Computed values

| compound | symmetry | system | functional | remark | result | measured |
|---|---|---|---|---|---|---|
| HgGaSSe | - | sheet, -1% biaxial strain in its plane | DFT (PBEsol) | - | density of states within about 0.2 eV of the Fermi level 0.345 states/eV per atom | - |
| Re₂Cr | P3̄m1 | - | MACE-MPA-0 (machine-learned potential) | - | volume 14.2 Å³ per atom | - |
| GeSnO₂ | P4mm | - | rev-vdW-DF2 | - | lowest optical phonon at the zone centre (negative if imaginary) 70.28 cm⁻¹ | - |
| lithium aluminate | P4₁2₁2 | +1% biaxial strain in the (001) plane | PET-OMAD-S (machine-learned potential) | - | energy relative to the unstrained cell 0.998 meV/atom; mean in-plane stress, positive in tension 1.512 GPa | - |
| Sb | I41/amd | - | WC | - | density of states within about 0.4 eV of the Fermi level 0.528 states/eV per atom | - |
| Pb₂ZrSnO₆ | R3m | - | DFT-LDA | doubtful: it includes the strain energy of another functional's geometry | formation energy -2.15 eV per atom | - |
| RuPt₂NiSi₂ | R3̄m | - | DFT (PBE) | - | density of states within about 0.2 eV of the Fermi level 0.892 states/eV per atom | - |
| Ta₂W₃VC₆ | Cm | -2% biaxial strain in the (010) plane | DFT (PBEsol) | - | density of states within about 0.4 eV of the Fermi level 0.516 states/eV per atom; energy relative to the unstrained cell 22.03 meV/atom; mean in-plane stress, positive in tension -16.48 GPa | - |
| NaInF₄ | R3̄m | - | DFT (PBE) | - | shear modulus (Hill average) 22.91 GPa; Young's modulus (Hill average) 60.70 GPa; elastic constant C11 100.6 GPa; elastic constant C12 61.92 GPa; elastic constant C13 31.92 GPa | - |
| ZrWC2 | P-6m2 | - | DFT (PBEsol) | - | density of states within about 0.2 eV of the Fermi level 0.643 states/eV per atom; mean Fermi velocity 3.106 10⁵ m/s | - |
| CdMnTi₂O₆ | R3 | +0.75% biaxial strain in the (0001) plane | LDA+U | - | largest spin moment on one atom 4.570 μB | - |
| TaVN₂ | P6̄m2 | P-6m2 order with 100% unlike pairs | DFT-LDA | doubtful: it includes the strain energy of another functional's geometry | energy relative to the P3m1 order -6.295 meV/atom | - |
| ZnZrI6 | R3 | - | PBE+D3(BJ) | without LO-TO splitting | highest zone-center phonon frequency 193 cm⁻¹ | - |
| Mg4GeSiO8 | F-43m | on the lattice of Mg4SnSiO8 | PBE0 | - | calculated smallest direct gap 5.985 eV | - |
| LaTiSO₆ | P312 | - | DFT (PBE) | - | calculated band gap 0.00 eV | - |
| CsFeRhF₆ | Imma | - | r2SCAN meta-GGA | - | largest spin moment on one atom 3.830 μB | - |
| CdZnSe₂ | R3m | - | revPBE+D3 | - | calculated smallest direct gap 0.723 eV | CdZnSe2 (alloy, F-43m): band gap = 2.1 eV (experimental value quoted from Adachi's 2009 compilation) |
| Pt2Hg2O7 | Fd-3m | +2% uniaxial strain along [001] | DFT (PBE) | - | volume 12.6 Å³ per atom | - |
| TiNbO4 | Imm2 | - | LAK | - | net magnetic moment 0.16 μB per atom | - |
| TiReSi | P6̄2m | +3% uniaxial strain along [0001] | SevenNet-l3i5 (machine-learned potential) | - | lowest optical phonon at the zone centre (negative if imaginary) 81.76 cm⁻¹ | - |
| ZnWO4 | P2/c | +2% biaxial strain in the (100) plane, other dimensions held | PET-OMat-S+D3(BJ) (machine-learned potential) | - | energy relative to the unstrained cell 9.608 meV/atom; mean in-plane stress, positive in tension 6.498 GPa | - |
| CuAu-I ordered InGaAs₂ | P4̄m2 | - | DFT (PBE) | - | energy relative to the Cm structure -5.90 meV/atom | - |
| Mg₂AsCl | R3m | +2.25% uniaxial strain along [0001] | HSEsol | - | calculated band gap 0.54 eV | - |
| niobium iron antimonide | F4̄3m | - | r2SCAN+rVV10 | - | volume 17.2 Å³ per atom | - |
| thenardite (Na2SO4) | Fddd | - | HSE06 hybrid DFT | - | calculated band gap 7.00 eV | - |
| cubic titanium dioxide | Fm3̄m | - | DFT (PBEsol) | - | volume 9.1 Å³ per atom | TiO2 (P42/mnm): volume = 10.38 Å³/atom (diffraction) |
| tin dioxide | P6₄22 | - | HSE06@PBE | - | calculated band gap 3.72 eV | SnO2 (P42/mnm): band gap = 3.5 eV (approximate) |
| Au₂In₃ | C2/m | on the lattice of Cu2In3 | r2SCAN+rVV10 | - | calculated band gap 0.00 eV | - |
| Nb₂Re₂Se₇Te | Pm | +3% biaxial strain in the (001) plane, other dimensions held | PBE+D3(BJ) | - | mean distance to the nearest neighbour 2.577 Å; shortest distance from Se to its first shell of neighbours 2.475 Å; longest distance from Se to its first shell of neighbours 2.651 Å | - |
| InGaN₂ | P3m1 | - | DFT (PBEsol) | - | volume 13.3 Å³ per atom | - |
| AlPS₂Te₂ | C2 | - | GW (G0W0 from PBE) | - | calculated band gap 1.41 eV | - |
| Zr2MoRh3 | R-3m | +1.5% biaxial strain in the (0001) plane | PET-OMat-S (machine-learned potential) | - | volume 17.3 Å³ per atom | - |